Computed values

compound	symmetry	system	theory	workfunction [eV]	observed
Fe3Ni2	R-3m	(11-20) surface	r²SCAN	4.7	-
Ta2Co3Si(10-10) surface	P63/mmc	-	r²SCAN	5.0	-
Ta2Ni9Cu(113) surface	P4/mmm	-	r²SCAN	4.9	-
bcc molybdenum(310) surface	-	-	r²SCAN	3.8	work function 4.13 eV ((310) face, relative to emitter average, field emission)
Sc5SiTe5(001) surface	C2/m	-	r2SCAN+rVV10	4.6	-
AuSi(10-11) surface	P63/mmc	-	r²SCAN	4.8	-
HoTl	Pm-3m	(321) surface	r²SCAN	3.5	-
1T-platinum ditelluride(0001) surface	-	-	r2SCAN+rVV10	4.5	PtTe2 (1T, P-3m1): work function 4.65 eV (single crystal, (001) face, ultraviolet photoelectron spectroscopy)
MgZr2	R-3m	(10-17) surface	r2SCAN+rVV10	3.8	-
La2Pt4Ga3(101) surface	Cmce	-	r²SCAN	3.8	-
ordered ScIn1.5Al0.5(100) surface	Cmmm	-	r²SCAN	3.9	-
Ti3InB(110) surface	Pm-3m	-	r²SCAN	3.0	-
ScRuB2	Pnma	(210) surface	r²SCAN	4.5	-
Hf2CuGe4(170) surface	Cmcm	-	r2SCAN+rVV10	4.5	-
HfCrB4	Cmmm	(221) surface	GGA-PBEsol	4.5	-
Cu2Al3(01-12) surface	P-3m1	-	r²SCAN	4.6	-
PuNi3-type YIr3(01-18) surface	-	-	r²SCAN	4.5	-
TiCo4Ga3(114) surface	I4/mmm	-	r²SCAN	4.6	-
pyrite cobalt disulfide(201) surface	-	-	r²SCAN	5.2	-
ordered PdIn0.5Al0.5(001) surface	P4/mmm	-	GGA-PBEsol	3.8	-
BaSr2Ag4	Immm	(112) surface	r²SCAN	2.8	-
Y6C3Te2(001) surface	C2/m	-	r²SCAN	4.5	-
HfVSi	P4/nmm	(112) surface	r²SCAN	4.0	-
Zr3HgO(110) surface	Pm-3m	-	r2SCAN+rVV10	3.4	-